Within DFT (PBEsol), Sn₂AlAuO₆ in Pmm2 (at p = 5 GPa) is found to have a unit-cell edge length a of 3.384 Å, a lattice parameter b of 9.189 Å, a unit-cell parameter c of 3.950 Å, a ρ of 7.535 g cm⁻³ and an average nearest-neighbour interatomic distance of 1.964 Å. Within HSE06@PBE, GaCsS₂-mC16 in C2/c (under uniaxial strain of -1% in the [010] direction) is found to have a computed direct band gap of 4.053 eV. ordered Cd₀.₅Zn₀.₅Se in P4̄m2 was studied in r2SCAN+D3(BJ)-ATM (remark: without LO-TO splitting), where its top zone-centre optical mode equals 202 cm^-1. TiCoGd₂O₆ in Fm3̄m was studied in DFT (PBEsol), where its average volume per atom equals 10.8 Å³/atom. cubic Laves phase Mo₂Zr (biaxially strained by +1.6% in the (001) plane) was studied in DFT (LDA), where its average volume per atom equals 17.7 Å³/atom. Experimentally, unstrained Mo2Zr (Fd-3m) has a volume of 18.15 Å³/atom (diffraction). Within r2SCAN+D3(BJ), Se (selenium) in Pbam is found to have a density of states within about 0.2 eV of the Fermi energy of 0.474 states/eV per atom. Within HSE06@PBE, W2S3Se in Pmm2 (-1% uniaxial strain along [001]) is found to have a computed direct band gap of 1.704 eV. Cu₃InO₂ in R3̄m was studied in DFT (PBEsol), where its unit-cell edge length a equals 5.733 Å, its unit-cell parameter c equals 9.730 Å, its ρ equals 6.069 g cm⁻³, its average nearest-neighbour interatomic distance equals 1.936 Å, its shortest O–X distance (X in the first shell) equals 1.832 Å and its maximum distance from O to its first-shell neighbors equals 1.832 Å.